{"formula": "Zn2Ge2P3Sb", "sg": "C2", "case": "uniaxially strained by -3.6% along [010]", "xc": "PET-MAD-S 1.6 (machine-learned potential)", "remark": "without LO-TO splitting", "highest optical phonon frequency at Γ [cm⁻¹]": 361}
{"formula": "2H-BaNiO3", "sg": "P63/mmc", "case": "-1% uniaxial strain along [0001]", "xc": "PBEsol", "remark": "without LO-TO splitting", "highest optical phonon frequency at Γ [cm⁻¹]": 651}
{"formula": "AgSnSb", "sg": "F-43m", "case": "uniaxially strained by +0.75% along [001]", "xc": "r2SCAN", "remark": "doubtful: differences from other cells or methods may come from unequal k-meshes, smearings or other settings; without LO-TO splitting", "highest optical phonon frequency at Γ [cm⁻¹]": 106}
{"formula": "InNiF6", "sg": "R-3", "case": "uniaxially strained by -1.5% along [0001]", "xc": "PET-OMat-S (machine-learned potential)", "remark": "without LO-TO splitting", "highest optical phonon frequency at Γ [cm⁻¹]": 611}
{"formula": "Al5N2P2Sb", "sg": "R3m", "xc": "r2SCAN", "remark": "without LO-TO splitting", "highest optical phonon frequency at Γ [cm⁻¹]": 721}
{"formula": "H2AlCl5", "sg": "P1", "xc": "PET-OMAD-S+D3(BJ) (machine-learned potential)", "remark": "without LO-TO splitting", "highest optical phonon frequency at Γ [cm⁻¹]": 2566}
{"formula": "InAl5P6", "sg": "C222", "xc": "HSE06", "remark": "without LO-TO splitting", "highest optical phonon frequency at Γ [cm⁻¹]": 452}
{"formula": "Y6WO12", "sg": "R-3", "case": "+3% biaxial strain in the (11-20) plane, other dimensions held", "xc": "PBEsol", "remark": "without LO-TO splitting", "highest optical phonon frequency at Γ [cm⁻¹]": 741}
{"formula": "YRhCoP2", "sg": "I-4m2", "xc": "SevenNet-0 (machine-learned potential)", "remark": "not the ground state; without LO-TO splitting", "highest optical phonon frequency at Γ [cm⁻¹]": 360}
{"formula": "SnAg4In3", "sg": "P-6m2", "xc": "PBEsol", "remark": "without LO-TO splitting", "highest optical phonon frequency at Γ [cm⁻¹]": 158}
{"formula": "CaMg2Cd2", "sg": "I4/mmm", "xc": "r2SCAN", "remark": "without LO-TO splitting", "highest optical phonon frequency at Γ [cm⁻¹]": 247}
{"formula": "LaSc3S4", "sg": "Pm-3m", "xc": "r2SCAN", "remark": "without LO-TO splitting", "highest optical phonon frequency at Γ [cm⁻¹]": 378}
{"formula": "ordered Rb0.5Li0.5Br", "sg": "Immm", "case": "uniaxially strained by -1.5% along [100]", "xc": "PBEsol", "remark": "without LO-TO splitting", "highest optical phonon frequency at Γ [cm⁻¹]": 376}
{"formula": "HfPd2Cu", "sg": "I4/mmm", "xc": "PET-OMat-S (machine-learned potential)", "remark": "without LO-TO splitting", "highest optical phonon frequency at Γ [cm⁻¹]": 195}
{"formula": "gamma-TiAl", "sg": "P4/mmm", "xc": "r2SCAN", "remark": "without LO-TO splitting", "highest optical phonon frequency at Γ [cm⁻¹]": 315}
{"formula": "gamma-Ge3N4", "case": "external pressure of 2.5 GPa", "xc": "PBEsol", "remark": "without LO-TO splitting", "highest optical phonon frequency at Γ [cm⁻¹]": 840, "observed": "Ge3N4 (Fd-3m) at ambient pressure: highest zone-centre phonon 854 cm⁻¹ (polycrystal, Raman)"}
{"formula": "MgHg4S4Se", "sg": "R3m", "case": "biaxially strained by +1.6% in the (0001) plane", "xc": "BEEF-vdW", "remark": "without LO-TO splitting", "highest optical phonon frequency at Γ [cm⁻¹]": 335}
{"formula": "IrAl7", "sg": "Cmmm", "xc": "PBEsol", "remark": "without LO-TO splitting", "highest optical phonon frequency at Γ [cm⁻¹]": 378}
{"formula": "VCo3S4", "sg": "P-43m", "xc": "PET-OMat-S (machine-learned potential)", "remark": "without LO-TO splitting", "highest optical phonon frequency at Γ [cm⁻¹]": 451}
{"formula": "Cd4S2SeTe", "sg": "I-42m", "xc": "PET-MAD-S 1.6 (machine-learned potential)", "remark": "without LO-TO splitting", "highest optical phonon frequency at Γ [cm⁻¹]": 261}
{"formula": "rhombohedral BN", "case": "external pressure of 1.5 GPa", "xc": "GFN1-xTB (tight binding)", "remark": "without LO-TO splitting", "highest optical phonon frequency at Γ [cm⁻¹]": 1262, "observed": "BN (rhombohedral, ABC stacking, R3m) at ambient pressure: highest zone-centre phonon 1366 cm⁻¹ (powder, Raman spectroscopy)"}
{"formula": "Ga3N2P", "sg": "I-4m2", "xc": "r2SCAN", "remark": "without LO-TO splitting", "highest optical phonon frequency at Γ [cm⁻¹]": 599}
{"formula": "Sr3In4O9", "sg": "R3", "xc": "SevenNet-0 (machine-learned potential)", "remark": "without LO-TO splitting", "highest optical phonon frequency at Γ [cm⁻¹]": 596}
{"formula": "MgPbBeSnTe4", "sg": "P2/m", "xc": "PET-MAD-S 1.6 (machine-learned potential)", "remark": "without LO-TO splitting", "highest optical phonon frequency at Γ [cm⁻¹]": 216}
{"formula": "Cs2CaH2F2", "sg": "I4/mmm", "case": "external pressure of 1 GPa", "xc": "r2SCAN", "remark": "without LO-TO splitting", "highest optical phonon frequency at Γ [cm⁻¹]": 976}
{"formula": "Zr2ZnGa5", "sg": "Cmmm", "xc": "HSE06", "remark": "without LO-TO splitting", "highest optical phonon frequency at Γ [cm⁻¹]": 252}
{"formula": "BaCdCu2Zn", "sg": "I-4m2", "case": "in the BaCdAu2Zn lattice", "xc": "r2SCAN", "remark": "without LO-TO splitting", "highest optical phonon frequency at Γ [cm⁻¹]": 129}
{"formula": "MgCu2S2", "sg": "P-3m1", "xc": "PBEsol", "remark": "without LO-TO splitting", "highest optical phonon frequency at Γ [cm⁻¹]": 314}
{"formula": "lonsdaleite (C)", "xc": "PBEsol", "remark": "without LO-TO splitting", "highest optical phonon frequency at Γ [cm⁻¹]": 1310, "observed": "C (diamond, Fd-3m): highest zone-centre phonon 1332 cm⁻¹ (single crystal, T2g, Raman)"}
{"formula": "HgCdSSe", "sg": "P63mc", "xc": "LDA", "remark": "without LO-TO splitting", "highest optical phonon frequency at Γ [cm⁻¹]": 283}
{"formula": "Ti5Ta", "sg": "P-62m", "xc": "PBEsol", "remark": "without LO-TO splitting", "highest optical phonon frequency at Γ [cm⁻¹]": 274}
{"formula": "Mo3S3Se2Te", "sg": "P3m1", "case": "uniaxially strained by -0.8% along [1-100]", "xc": "BEEF-vdW", "remark": "doubtful: differences from other cells or methods may come from unequal k-meshes, smearings or other settings; without LO-TO splitting", "highest optical phonon frequency at Γ [cm⁻¹]": 437}